At the PET-OMAD-S (machine-learned potential) level, TiZn₅ (space group P2/m, no. 10) shows an atomic volume of 14.2 Å³/atom.

At the r2SCAN meta-GGA level, RbMg₃ZnPAs₂ (space group Pmm2, no. 25) shows an atomic volume of 24.4 Å³/atom.

According to DFT (PBEsol), InGa₂As₃ (space group Cmc2₁, no. 36) has an atomic volume of 24.4 Å³/atom.

According to BEEF-vdW, Ga₃AlP₃N (space group Pmm2, no. 25) has an atomic volume of 18.1 Å³/atom.

At the DFT (PBEsol) level, Zn₄InGaO₇ (space group P6₃/mmc, no. 194) (+3% uniaxial strain along [1-100]) shows an atomic volume of 11.9 Å³/atom.

At the DFT (PBEsol) level, Au9CdIn2 (space group P-3m1) shows an atomic volume of 17.8 Å³/atom.

According to r2SCAN meta-GGA, Fe2CoSn3 (space group Cmmm) has an atomic volume of 18.3 Å³/atom.

According to PET-MAD-S 1.6 (machine-learned potential), Ba₂Tl₂O₅ (space group Ima2, no. 46) has an atomic volume of 18.3 Å³/atom. As measured, Ba2Tl2O5 (Pnma) has a volume of 18.17 Å³/atom (diffraction).

At the DFT-LDA level, InS (space group Pnnm) (-1.5% biaxial strain in the (010) plane) (remark: doubtful: it relaxed to a cell whose proportions differ from the given one's by over 8%) shows an atomic volume of 21.8 Å³/atom. As measured, unstrained InS (Pnnm) has a volume of 23.29 Å³/atom (diffraction).

According to WC, CsKIn₂Cl₆ (space group R3, no. 146) has an atomic volume of 31.6 Å³/atom.

At the r2SCAN meta-GGA level, Pt₂AgGa (space group Fmmm, no. 69) shows an atomic volume of 15.3 Å³/atom.

At the N12 level, Sb₃GaN₂As₂ (space group Cmm2, no. 35) shows an atomic volume of 20.9 Å³/atom.